Calculated properties

According to r²SCAN+rVV10, trigonal HfPtS3Te in P3m1, #156 has a calculated smallest direct gap of 1.122 eV.
At the HSE12s+SOC level, orthorhombic thiourea in P2_12_12, #18 shows a calculated smallest direct gap of 4.812 eV.
According to evGW0@r²SCAN, orthorhombic Pb3ZnSSe3 in Amm2, #38 (at a pressure of 1 GPa) has a calculated smallest direct gap of 0.830 eV.
At the evGW@r²SCAN level, rhombohedral B7PAs2Sb4 in R3m, #160 shows a calculated smallest direct gap of 1.734 eV.
At the HSEsol level, monoclinic Ag2Al2SeS3 in C2, #5 shows a calculated smallest direct gap of 2.852 eV.
At the mBJ level, monoclinic SnGeSi4N8 in Pm, #6 shows a calculated smallest direct gap of 4.016 eV.
According to HSE06, trigonal YSc4InN6 in P3m1, #156 has a calculated smallest direct gap of 2.207 eV, an arithmetic mean of the Voigt and Reuss shear moduli of 138.6 GPa, a Hill-averaged Young's modulus of 338.8 GPa, an elastic tensor component C11 of 408.9 GPa, an elastic tensor component C12 of 110.6 GPa and an elastic tensor component C13 of 93.85 GPa.
According to PBE0, monoclinic NaGaCl3Br in Cm, #8 ([010] axis strained uniaxially by -2.4%) has a calculated smallest direct gap of 6.064 eV.
At the r²SCAN+D3(BJ) level, monoclinic ZrPtS4 in P2/m, #10 ([001] axis strained uniaxially by +1%) shows a calculated smallest direct gap of 1.129 eV.
At the sX-LDA level, tetragonal AgGa2PSe2 in I-4m2, #119 shows a calculated smallest direct gap of 1.090 eV.
At the HSE12s level, YAB (YAl3B4O12) (at a pressure of 12 GPa) shows a calculated smallest direct gap of 7.981 eV. In the lab, YAl3B4O12 (R32) at ambient pressure shows an optical gap of 7.5 eV (ultraviolet transmission cutoff).
According to HSE06, monoclinic Pb2HgS2I2 in C2/m, #12 has a calculated smallest direct gap of 2.889 eV.
According to HSE06+D3, monoclinic C4H2N4S4 in C2/c, #15 (at a pressure of 4.5 GPa) has a calculated smallest direct gap of 4.172 eV.
According to WC, tetragonal Ga8P7Sb in I-42m, #121 (-0.8% (001) biaxial strain) has a calculated smallest direct gap of 1.120 eV.
According to vdW-DF2, tetragonal scheelite bismuth vanadate ([001] axis strained uniaxially by -1%) has a calculated smallest direct gap of 2.334 eV.
At the TASK level, monoclinic BaSb3 in P2_1/c, #14 shows a calculated smallest direct gap of 1.242 eV.
According to DD-r²SCANH, trigonal NaCdInCl6 in P312, #149 has a calculated smallest direct gap of 6.585 eV.
At the HSE06 level, orthorhombic CdZnTe2 in Pna2_1, #33 shows a calculated smallest direct gap of 1.847 eV.
According to M05-2X, monoclinic Rb2PbCl4 in C2/m, #12 has a calculated smallest direct gap of 6.967 eV.
According to HSE06, monoclinic NaScAs2O7 in C2, #5 (+2% (001) biaxial strain) has a calculated smallest direct gap of 5.706 eV, a strain energy per atom of 4.031 meV/atom and a mean in-plane stress (negative in compression) of 2.640 GPa.
At the HSE06 level, tetragonal Pb3SeTe2 in I4/mmm, #139 shows a calculated smallest direct gap of 0.735 eV.
According to HSE06, IrSbP in P21/c has a calculated smallest direct gap of 1.560 eV.
At the PBE0 level, orthorhombic Ag2HgSiS4 in Pmn2_1, #31 (-3% (001) biaxial strain) shows a calculated smallest direct gap of 2.416 eV and an optical transition energy (median) of 7.422 eV.
At the OFR2 level, Mg2Hg2ZnTe5 in I-4m2 (+1% biaxial strain in the (001) plane) shows a calculated smallest direct gap of 0.745 eV.